DFT results

According to r2SCAN, Reuss's bound at 300 K, chalcopyrite CuGaTe2 (I-42d) has a bulk modulus (Reuss bound) at room temperature calculated with r²SCAN of 52.3 GPa. Experiment gives it a bulk modulus of 44 GPa (chalcopyrite). According to r2SCAN, Reuss's bound at 300 K, Cu2MnAl Heusler alloy (Fm-3m) has a bulk modulus (Reuss bound) at room temperature calculated with r²SCAN of 122.6 GPa. Experimentally, it has a bulk modulus of 109.9 GPa (300 K, from the elastic constants measured by Michelutti et al.). According to r2SCAN, Reuss's bound at 300 K, HfTa3C2 (P-3m1) has a bulk modulus (Reuss bound) at room temperature calculated with r²SCAN of 227.9 GPa. According to r2SCAN, Reuss's bound at 300 K, CaMgSiO4 olivine has a bulk modulus (Reuss bound) at room temperature calculated with r²SCAN of 104.0 GPa. When CaMgSiO4 (Pnma) is measured, the bulk modulus is 113 GPa (olivine, single crystal, 300 K, isothermal, K' fixed at 4, natural sample with minor Fe, high-pressure X-ray diffraction). According to r2SCAN, Reuss's bound at 300 K, Hf2Ni2Rh4B (I4/mmm) has a bulk modulus (Reuss bound) at room temperature calculated with r²SCAN of 222.0 GPa. According to r2SCAN, Reuss's bound at 300 K, ScNbGaC (P-6m2) has a bulk modulus (Reuss bound) at room temperature calculated with r²SCAN of 133.9 GPa. According to r2SCAN, Reuss's bound at 300 K, Ni3Sn-type Ni3In has a bulk modulus (Reuss bound) at room temperature calculated with r²SCAN of 155.6 GPa. According to r2SCAN, Reuss's bound at 300 K, SrSmAl3O7 (Cmm2) has a bulk modulus (Reuss bound) at room temperature calculated with r²SCAN of 114.8 GPa. According to r2SCAN, Reuss's bound at 300 K, WGeAs (C2/m) has a bulk modulus (Reuss bound) at room temperature calculated with r²SCAN of 157.5 GPa. According to r2SCAN, Reuss's bound at 300 K, zircon-type YAsO4 (I4_1/amd) has a bulk modulus (Reuss bound) at room temperature calculated with r²SCAN of 131.5 GPa. As measured, it has a bulk modulus of 142 GPa (zircon, powder, 300 K, high-pressure XRD). According to r2SCAN, Reuss's bound at 300 K, MnCoGa (P3m1) has a bulk modulus (Reuss bound) at room temperature calculated with r²SCAN of 121.5 GPa. According to r2SCAN, Reuss's bound at 300 K, stannite-type Cu2HgSnTe4 has a bulk modulus (Reuss bound) at room temperature calculated with r²SCAN of 46.5 GPa. At the r2SCAN, Reuss's bound at 300 K level, La2InTe (R-3m) shows a bulk modulus (Reuss bound) at room temperature calculated with r²SCAN of 46.6 GPa. According to r2SCAN, Reuss's bound at 300 K, CaZn2N2 (P-3m1) has a bulk modulus (Reuss bound) at room temperature calculated with r²SCAN of 127.7 GPa. At the r2SCAN, Reuss's bound at 300 K level, CaRh2O4 (Pnma) shows a bulk modulus (Reuss bound) at room temperature calculated with r²SCAN of 192.9 GPa. According to r2SCAN, Reuss's bound at 300 K, Mg2Co5B4 (Pbam) has a bulk modulus (Reuss bound) at room temperature calculated with r²SCAN of 196.4 GPa. According to r2SCAN+rVV10, Reuss's bound at 300 K, rock-salt PbSe has a bulk modulus (Reuss bound) at room temperature calculated with r²SCAN of 50.6 GPa. Experiment gives it a bulk modulus of 50 GPa. At the r2SCAN, Reuss's bound at 300 K level, MnNi4 (I4/m) shows a bulk modulus (Reuss bound) at room temperature calculated with r²SCAN of 178.0 GPa. According to r2SCAN, Reuss's bound at 300 K, CaMn2As2 (P-3m1) has a bulk modulus (Reuss bound) at room temperature calculated with r²SCAN of 56.1 GPa. According to r2SCAN, Reuss's bound at 300 K, Pm3Er (P6_3/mmc) has a bulk modulus (Reuss bound) at room temperature calculated with r²SCAN of 34.8 GPa. At the r2SCAN, Reuss's bound at 300 K level, FeCo2Sn3 (Pmma) shows a bulk modulus (Reuss bound) at room temperature calculated with r²SCAN of 91.8 GPa. According to r2SCAN+rVV10, Reuss's bound at 300 K, chalcopyrite AgAlTe2 has a bulk modulus (Reuss bound) at room temperature calculated with r²SCAN of 48.5 GPa. According to r2SCAN, Reuss's bound at 300 K, coesite (SiO2) (C2/c) has a bulk modulus (Reuss bound) at room temperature calculated with r²SCAN of 103.5 GPa. In experiments on it, the bulk modulus is 103 GPa (coesite-I (monoclinic), single crystal, single-crystal XRD in diamond anvil cell). At the r2SCAN, Reuss's bound at 300 K level, LaMg2P2 (P-3m1) shows a bulk modulus (Reuss bound) at room temperature calculated with r²SCAN of 70.0 GPa.